Simulation summary

anti-Ruddlesden–Popper Ba4As2O (I4/mmm) was studied in r²SCAN, where its electron DOS mass equals 0.34 m₀, its m*e along the lightest axis equals 0.23 m₀, its heaviest principal electron mass equals 0.85 m₀, its energy separation to the next conduction band at the CBM equals 0.61 eV, its m*_DOS,h equals 1.03 m₀ and its minimum eigenvalue of the hole effective-mass tensor equals 0.34 m₀.
Within GGA-PBEsol, Ba3Sr (P63/mmc) is found to have an electron-phonon-coupling-weighted log-average phonon energy of 5.2 meV and a λep⟨(ħω)²⟩ of 17 meV².
Within r²SCAN, of the electrons alone, at long wavelengths, KNaLuF5 (C2221) is found to have a birefringence magnitude of 0.022 and an index of refraction of 1.438.
Within GGA-PBEsol, Mg8Mo5Pd7 (P4/mmm) is found to have a ρ of 7.58 g/cc and a D(EF) of 0.52 per eV per atom.
Au2Sn (Pnma) was studied in r²SCAN, where its average volume per atom equals 20.8 A^3/atom.
Within r²SCAN, ScRuAs (P-62m) is found to have an average volume per atom of 16.1 A^3/atom.
Within r²SCAN, Ba(N3)Br (P21/m) is found to have an ω_max(Γ) without LO-TO splitting of 2135 cm⁻¹, a position of the strongest Raman peak between 120 and 400 cm⁻¹ of 193 cm⁻¹, a Raman scattering efficiency of the strongest peak in the 120–400 cm⁻¹ range of 279.2 10⁻⁹ per cm and steradian, a differential Raman cross-section per unit volume summed over all non-LO lines between 120 and 400 cm⁻¹ of 613.4 10⁻⁹ per cm and steradian and a fraction of the full spectrum's integrated Raman intensity due to the strongest line from 120 to 400 cm⁻¹ of 35 %.
Ag2Nb4O11 (Cc) was studied in r²SCAN, where its computed Eg^dir equals 2.55 eV. When Ag2Nb4O11 (R3c) is measured, the smallest direct gap is 3.3 eV (powder, UV-visible diffuse reflectance).
Within r²SCAN+rVV10, LiIn3P2S2 (P-4m2) is found to have a magnetization M of 0.00 Bohr magnetons per atom.
CaTiO3 (R3c) was studied in r²SCAN, where its computed band gap equals 3.23 eV. In experiments on CaTiO3 (Pnma), the band gap is 3.62 eV.
Within r²SCAN+rVV10, CaTe (P63/mmc) (spin-unpolarized) is found to have a computed band gap of 2.27 eV. Measurements on CaTe (Fm-3m) find an optical gap of 4.1 eV.
NaTaTe2 (P63/mmc) was studied in r²SCAN+rVV10, where its ρ equals 7.68 g/cc, its ΔE vs. competing phases equals 46 meV/atom and its cohesive energy (E_coh) equals 4.25 eV/atom.
Sc2PtZn (Fm-3m) was studied in GGA-PBEsol, where its magnetization M equals 0.00 Bohr magnetons per atom.
Within r²SCAN, from the Fermi surface, Nb5Ge2B (I4/mcm) is found to have a ⟨ωp⟩ of 3.35 eV.
RbNa2TbCl6 (R3) was studied in GGA-PBEsol, where its formation enthalpy equals -2.09 eV/atom.
RbSrBr3 (Pnma) was studied in HSE, where its computed Eg^dir equals 5.73 eV.
Li3Ge (R3m) was studied in r²SCAN, for the best-conducting or the mean polarisation (remark: above a zero of ε1 at 1.35 eV that is too damped to count), where its energy of the lowest-lying plasmon mode for the most conducting or the mean polarization equals 13.08 eV.
Within r²SCAN+rVV10, BaPtSb2 (Cmcm) is found to have a solar absorptance αs (flat surface) of 47 %, a −ε′/ε″ (1064 nm) of 0.34, a 1064 nm reflectivity of 62 %, a daylight transmittance at a film thickness of 10 nm of 32 %, a reflectance difference between polarizations at 1064 nm of 31 points and a ratio of the second-largest to the largest principal plasma energy of 0.87.
RbFeZnAs2 (I-4m2) was studied in r²SCAN, where its average volume per atom equals 23.8 A^3/atom.
Sr2CoSeO6 (Fm-3m) was studied in r²SCAN, where its ρ equals 5.87 g/cc, its ΔE vs. competing phases equals 146 meV/atom and its cohesive energy (E_coh) equals 4.69 eV/atom.
Cu2SiSe3 (Cc) was studied in r²SCAN, where its magnetization M equals 0.00 Bohr magnetons per atom.
Within DD-r²SCANH with spin-orbit coupling, NaGeBr3 (R-3) is found to have a computed band gap of 5.21 eV.
Within r²SCAN, Y2ScMg2Ga (P4/mmm) (remark: the magnetic order is undecided) is found to have a magnetization M of 0.00 Bohr magnetons per atom.
Within r²SCAN+rVV10, rock-salt LaTe (Fm-3m) is found to have a ρ of 6.56 g/cc, a ΔE vs. competing phases of -109 meV/atom, a cohesive energy (E_coh) of 5.21 eV/atom and a D(EF) of 0.69 per eV per atom. In the lab, it shows a density of 6.68 g/cm³ (cubic, theoretical density).
Within r²SCAN+rVV10, TlSe-type In0.5Ga0.5Te is found to have a −ε′/ε″ (532 nm) of 0.00, a 532 nm reflectivity of 47 %, a daylight transmittance at a film thickness of 10 nm of 24 % and a reflectance difference between polarizations at 532 nm of 5 points.
Within GGA-PBE, InAl2AsTe3 (Pmm2) is found to have an average volume per atom of 31.8 A^3/atom.
Within r²SCAN+rVV10, Lu2AsO4(N3) (P-1) is found to have an ε(0) of 9.8.
PuCr2B6 (Immm) was studied in GGA-PBEsol, where its PBEsol orientation-averaged coefficient of linear thermal expansion α at 300 K in the full quasiharmonic approximation equals 5.5 ×10⁻⁶ K⁻¹ and its degree of cancellation of the positive part of the thermal expansion by negative-γ phonon modes at 300 K with the PBEsol functional equals 0.0 %.
Within PBEsol, for the best-conducting or the mean polarisation, LiScPt2 (Fm-3m) (wavelength: 633, thickness: 10) (remark: above a zero of ε1 at 3.15 eV that is too damped to count) is found to have an energy of the lowest-lying plasmon mode for the most conducting or the mean polarization of 10.42 eV.
Within r²SCAN+rVV10, TiGeTe (P4/nmm) is found to have a computed band gap of 0.00 eV.
Within rev-vdW-DF2, WB2Se2S2 (P-6m2) is found to have an average volume per atom of 16.6 A^3/atom.
AgCNO (Cmcm) was studied in r²SCAN, of the electrons alone, at long wavelengths, where its birefringence magnitude equals 0.672 and its index of refraction equals 2.049.